Calculated properties

YScB4 in P6/mmm by r2SCAN → volume 11.1 Å³/atom
Cu3ScS3 in P21/m by HSE06 → volume 16.9 Å³/atom
ζ-vanadia by r2SCAN+U → volume 12.5 Å³/atom [lab value: V2O5 (Pmmn): volume = 12.65 Å³/atom (diffraction)]
Fe3Se4Br in Pmn21 by r2SCAN+rVV10 → volume 24.7 Å³/atom